In2GaAl3As6 (Cm) was studied in optB88-vdW, where its atomic volume equals 25.6 A^3/atom.

Within MACE-MPA-0+D3(BJ) (machine-learned potential), IGZO (R3m, rhombohedral) is found to have an atomic volume of 12.0 A^3/atom.

Within Stillinger-Weber (force field), CdHg4STe4 (Cm, monoclinic) is found to have an atomic volume of 31.8 A^3/atom.

Within r2SCAN, CuPt-ordered AsIn2P is found to have an atomic volume of 27.1 A^3/atom.

Within PBEsol, GeSiTi (P2/c, monoclinic) is found to have an atomic volume of 14.6 A^3/atom.

Within LDA, Cd3SSe2TeZn (Cm, monoclinic) is found to have an atomic volume of 26.3 A^3/atom.

ClCsFH (Ima2, orthorhombic) was studied in PBEsol, where its atomic volume equals 24.1 A^3/atom.

1T-Li2MnO2 was studied in PBEsol, where its atomic volume equals 9.1 A^3/atom. As measured, it has a volume of 9.38 Å³/atom (diffraction).

tetragonal lead titanate (P4mm, tetragonal) was studied in r2SCAN, where its atomic volume equals 13.2 A^3/atom. When it is measured, the volume is 12.67 Å³/atom (158 K, diffraction).

the Ag-Au-In-Sn compound AgAu11In2Sn2 (I4/mmm, tetragonal) was studied in LDA, where its atomic volume equals 17.9 A^3/atom.

Within PBE, the platinum palladium silicide PtPdSi2 (Pmn2_1, orthorhombic) is found to have an atomic volume of 15.2 A^3/atom.

Within PBE, Mg6AgIn (P4/mmm) is found to have an atomic volume of 21.6 A^3/atom.

zinc-blende mercury selenide (F-43m, cubic) was studied in LDA, where its atomic volume equals 28.4 A^3/atom. In experiments on it, the volume is 28.07 Å³/atom (diffraction).

Ge2SiSn (Cm, monoclinic) was studied in PBEsol, where its atomic volume equals 24.5 A^3/atom.

Within PBE, cubic perovskite yttrium orthoaluminate is found to have an atomic volume of 10.2 A^3/atom. In the lab, YAlO3 (P63/mmc) shows a volume of 12.34 Å³/atom (diffraction).

Fe4Ni (C2/m) was studied in PBEsol, where its atomic volume equals 10.9 A^3/atom.